Computed values

HSE06 run on AgCaI2Br [C2] finished: K_0 = 21 GPa
AM05 run on Pd3Sc2Mg [P4/mmm], at a pressure of 5 GPa (remark: doubtful) finished: near-Fermi-level density of states (DOS, window half-width ≈ 0.2 eV) = 0.482 states/eV per atom
SCAN+rVV10 run on LiBeP [R-3m] (remark: doubtful: the cell isn't fully relaxed) finished: hole conductivity effective mass (directional harmonic mean) = 0.340 m₀
GW (G0W0@PBE) run on AlP [P42/mnm], (100)-plane biaxial strain: +3%, cell clamped out of plane finished: computed bandgap = 2.4 eV [experiment: unstrained AlP (F-43m): band gap = 2.45 eV (300 K, indirect absorption edge)]
HSE06 run on CdB2O4 [Cccm], -0.8% uniaxial strain along [100] finished: computed smallest direct gap = 4.903 eV
PBEsol run on CuCo3Mo2 [R-3m] finished: K_0 = 258 GPa
HISS run on stannite Cu2CdSnSe4 [I-42m] finished: computed bandgap = 1.2 eV [experiment: band gap = 0.96 eV]
evGW0@r2SCAN run on MgSnCl6 [R-3] finished: computed smallest direct gap = 5.125 eV